First-principles data

- BNbRu (space group P-62m), on the lattice of NbFeB: DFT-PBEsol density of states within about 0.2 eV of the Fermi level 0.575 states/eV per atom
- HfS4Sn (space group Cmmm), at 3 GPa: DFT-PBE density of states within about 0.2 eV of the Fermi level 0.070 states/eV per atom
- CdI2-type Te2Ti: rev-vdW-DF2 density of states within about 0.2 eV of the Fermi level 0.502 states/eV per atom, mean Fermi velocity 4.143 10⁵ m/s
- InP3 (space group R-3m): LAK (remark: doubtful) density of states within about 0.2 eV of the Fermi level 0.066 states/eV per atom
- NiPdSi2 (space group Pmn21): DFT-r2SCAN density of states within about 0.2 eV of the Fermi level 0.290 states/eV per atom
- IrRh (space group Pmmm), -1.5% uniaxial strain along [001]: LAK density of states within about 0.2 eV of the Fermi level 1.063 states/eV per atom
- Au2Cu2In3Sn (space group Pmm2), -0.5% biaxial strain in the (001) plane: optB88-vdW density of states within about 0.2 eV of the Fermi level 0.328 states/eV per atom
- MoNbTe4 (space group P-6m2): DFT-PBE density of states within about 0.2 eV of the Fermi level 0.551 states/eV per atom
- Co2Fe3MnNi2 (space group Fmmm): DFT-PBE density of states within about 0.2 eV of the Fermi level 0.996 states/eV per atom, spin polarisation near the Fermi level -67.94 %, largest spin moment on one atom 3.119 μB
- B2 CoFe (space group Pm-3m): DFT-PBE density of states within about 0.2 eV of the Fermi level 0.719 states/eV per atom, mean Fermi velocity 3.431 10⁵ m/s, spin polarisation near the Fermi level -61.63 %, largest spin moment on one atom 2.769 μB, Drude plasma energy (mean over directions) 6.383 eV, resistivity times mean free path, ρλ (mean over directions) 7.580 10⁻¹⁶ Ω m² [expt.: ordered moment = 3.05 μB (ordered CsCl type, for Fe, approximate)]
- GeHfSi (space group Fdd2): DFT-PBE density of states within about 0.2 eV of the Fermi level 0.332 states/eV per atom
- BiSbSe4Sn (space group R3m), -2% uniaxial strain along [0001]: DFT-r2SCAN density of states within about 0.2 eV of the Fermi level 0.339 states/eV per atom, energy relative to the unstrained cell 0.624 meV/atom, uniaxial stress, positive in tension -0.334 GPa
- AuCuSb2 (space group P-3m1): MS2 density of states within about 0.2 eV of the Fermi level 0.434 states/eV per atom, mean Fermi velocity 8.043 10⁵ m/s
- Hf3Te4 (space group R-3m): rev-vdW-DF2 density of states within about 0.2 eV of the Fermi level 0.773 states/eV per atom
- CGe2Si2Sn (space group I-4m2), +1.6% biaxial strain in the (001) plane, other dimensions held: DFT-PBEsol (remark: doubtful) density of states within about 0.2 eV of the Fermi level 0.303 states/eV per atom, energy relative to the unstrained cell 4.579 meV/atom
- ordered Hf0.5Ti0.5Te2 (space group P-3m1), -1.5% uniaxial strain along [11-20], other dimensions held: PBE+D3(BJ) density of states within about 0.2 eV of the Fermi level 0.399 states/eV per atom, energy relative to the unstrained cell 1.683 meV/atom, uniaxial stress, positive in tension -1.351 GPa
- Ni3CuAl4 (space group R-3m): DFT-r2SCAN density of states within about 0.2 eV of the Fermi level 0.326 states/eV per atom
- Ag2InMg (space group Fm-3m), on the lattice of MgAg2Cd: DFT-PBE density of states within about 0.2 eV of the Fermi level 0.205 states/eV per atom, mean Fermi velocity 14.13 10⁵ m/s
- C2Co3Ni (space group Pm), +2.4% biaxial strain in the (001) plane: RPBE density of states within about 0.2 eV of the Fermi level 0.726 states/eV per atom, energy relative to the unstrained cell 9.556 meV/atom, mean in-plane stress, positive in tension 6.249 GPa
- LaMgOsY (space group F-43m), on the lattice of LuYOsMg: DFT-PBEsol density of states within about 0.2 eV of the Fermi level 0.709 states/eV per atom, mean Fermi velocity 4.380 10⁵ m/s
- InNaO (space group P4/mmm): DFT-PBEsol density of states within about 0.2 eV of the Fermi level 0.224 states/eV per atom, mean Fermi velocity 5.531 10⁵ m/s
- B2 AuMg: DFT-r2SCAN density of states within about 0.2 eV of the Fermi level 0.260 states/eV per atom, mean Fermi velocity 13.63 10⁵ m/s
- Mn2Si2Y (space group I4/mmm): DFT-PBEsol density of states within about 0.2 eV of the Fermi level 0.517 states/eV per atom, spin polarisation near the Fermi level -6.62 %, largest spin moment on one atom 1.787 μB [expt.: ordered moment = 2.4 μB (for Mn, 80 K, neutron powder diffraction)]
- CuPt-ordered Ga2AsSb (space group R3m), +1.5% uniaxial strain along [0001]: LAK density of states within about 0.2 eV of the Fermi level 0.006 states/eV per atom
- Sc2PCl (space group Fmmm), at 3 GPa: AM05 density of states within about 0.2 eV of the Fermi level 0.682 states/eV per atom
- InAu2PbSn2 (space group R3m): RPBE density of states within about 0.2 eV of the Fermi level 0.356 states/eV per atom
- A15 GaMo3 (space group Pm-3n), at 4.5 GPa: WC density of states within about 0.2 eV of the Fermi level 0.457 states/eV per atom
- MnZn (space group Pm-3m): DFT-PBEsol density of states within about 0.2 eV of the Fermi level 0.511 states/eV per atom, mean Fermi velocity 3.078 10⁵ m/s, spin polarisation near the Fermi level -49.77 %, largest spin moment on one atom 2.798 μB [expt.: Mn0.50Zn0.50 (alloy, β1, CsCl type, Pm-3m): ordered moment = 3.4 μB (for Mn, canted, total Mn moment, neutron diffraction)]
- C3Ge2Si3Sn2 (space group P3m1), +1% biaxial strain in the (0001) plane: DFT (LDA) density of states within about 0.2 eV of the Fermi level 0.162 states/eV per atom
- Co5Ir (space group C2/m), +0.5% uniaxial strain along [100]: DFT-PBEsol density of states within about 0.2 eV of the Fermi level 1.370 states/eV per atom, spin polarisation near the Fermi level -37.46 %, largest spin moment on one atom 1.756 μB, energy relative to the unstrained cell 0.270 meV/atom, uniaxial stress, positive in tension 1.864 GPa
- AlCCrSi (space group R3m), at 6 GPa: DFT-PBE density of states within about 0.2 eV of the Fermi level 0.601 states/eV per atom, mean Fermi velocity 2.620 10⁵ m/s, spin polarisation near the Fermi level 2.38 %, largest spin moment on one atom 0.506 μB
- Co4Ir2NbW (space group Amm2): DFT-PBEsol density of states within about 0.2 eV of the Fermi level 0.784 states/eV per atom, spin polarisation near the Fermi level 5.11 %, largest spin moment on one atom 0.239 μB